First-principles data

crystal	symmetry	system	method	result	measured
C14 YOs2	-	-	DFT-PBEsol	formation energy from the elements -0.28 eV/atom	formation enthalpy = -74.4 kJ/mol (powder, direct synthesis calorimetry at 1473 K)
alpha-Bi2Se3	-	-	rev-vdW-DF2	atomic volume 29.1 Å³ per atom	volume = 28.38 Å³/atom (diffraction)
BaHgS2	Pmc21	-	HSE06, corrected for spin-orbit coupling	formation energy from the elements -1.34 eV/atom	-
L10 FePt	-	-	r2SCAN+rVV10	longitudinal sound speed 4.82 km s⁻¹; speed of sound (shear) 2.49 km s⁻¹; θ_Debye 342 K	FePt (L1_0, P4/mmm): Debye temperature = 340 K (correlated Debye model)
CaSnO3	Pnma	-	rVV10	atomic volume 12.9 Å³ per atom	volume = 12.42 Å³/atom (diffraction)
NaCl	-	-	BEEF-vdW	νTO(Γ) 156 cm^-1	zone-centre TO phonon = 164 cm⁻¹ (cubic)
monoclinic Sr2CaWO6	P21/c	-	DFT-PBE	formation energy from the elements -2.81 eV/atom	-
RuIn3	P42/mnm	on the r2SCAN structure	QSGW with the vertex	theoretical band-gap energy 0.30 eV	-